How well do first-principles methods describe Ge (P63/mmc)?

Highest zone-center phonon (calculated without LO-TO splitting): calculated: DFT-r2SCAN 104.2 cm⁻¹; DFT-PBEsol 120.6 cm⁻¹; PET-OMat-S (machine-learned potential) 103 cm⁻¹; DFT-PBE 104.8 cm⁻¹; WC 133.9 cm⁻¹ | measured: 299 cm⁻¹ (4-layer polytype, powder, Raman)